Computed values

r2SCAN predicts that Co2O4Si [P2_1/c] has a net moment of 0.00 μB per atom. LDA gives rock-salt NiO (remark: not the ground state) a net moment of 0.00 μB per atom. r2SCAN predicts that BiMnNa [P4/nmm] (+1.5% biaxial strain in the (110) plane, other dimensions held) has a net moment of 0.00 μB per atom. PBEsol predicts that FeLa2MnO6 [R-3] (+2% uniaxial strain along [0001], other dimensions held) (remark: not the ground state) has a net moment of 0.10 μB per atom. HSEsol predicts that AlBi2FeO6 [R3] (-1.5% uniaxial strain along [0001]) (remark: not the ground state) has a net moment of 0.50 μB per atom. r2SCAN predicts that Sr2RuSnO6 [I4/m] has a net moment of 0.20 μB per atom. PBE predicts that GaMnPt2 [Fm-3m] (on the lattice of Co2MnGa) has a net moment of 0.93 μB per atom. LDA (VWN) predicts that cubic perovskite O3SrV (spins ferromagnetic) (remark: doubtful) has a net moment of 0.00 μB per atom. PBE gives Y3Cr3Co5Sn4 [P63mc] a net moment of 0.65 μB per atom. PBEsol gives As2BaCoNi [I-4m2] (remark: doubtful) a net moment of 0.14 μB per atom. As measured, MnPd2Sb (Fm-3m) has a saturation moment per atom of 1.1 μB (L2_1 Heusler). r2SCAN gives Heusler MnPd2Sb a net moment of 1.12 μB per atom. PBE+U gives Cd3Mn2O7 [I4/mmm] a net moment of 0.00 μB per atom. PBE+U predicts that CoF7Na2Zn [Ima2] has a net moment of 0.00 μB per atom. Measurements on CdVO3 (Pnma) find a net moment of 0.2 μB/atom (roughly, at 2 K, by SQUID magnetometry, on a polycrystal). revTPSS predicts that CdVO3 [Cmcm] (started as Cmc21) has a net moment of 0.20 μB per atom. LDA predicts that AlB2-type Ni2Th (on the lattice of ThCu2) has a net moment of 0.00 μB per atom. PBEsol gives PtTe4V [P2/m] a net moment of 0.27 μB per atom. PBEsol predicts that Fe2O9Se3 [P6_3/m] (+3% uniaxial strain along [0001]) (remark: not the ground state) has a net moment of 0.71 μB per atom. RPBE predicts that AlMn [Pm-3m] (remark: not the ground state) has a net moment of 0.00 μB per atom. r²SCANh gives Ca2Ti2MnO8 [C2/m] (-1% biaxial strain in the (001) plane) a net moment of 0.23 μB per atom. PBEsol predicts that HfNbTi2O8 [P-4m2] has a net moment of 0.07 μB per atom. In experiments on ZrFe2 (Fd-3m), the saturation moment per atom is 1.153 μB (single crystal, 4.2 K, saturation magnetization). PBEsol gives C15 ZrFe2 [Fd-3m] a net moment of 0.97 μB per atom. rVV10 predicts that Cl6PbTi [Pmma] has a net moment of 0.02 μB per atom. LAK predicts that Cu3O4Ti [P2/m] has a net moment of 0.12 μB per atom. r2SCAN gives a sheet of MnBr2 (on the lattice of MnCl2) a net moment of 1.67 μB per atom.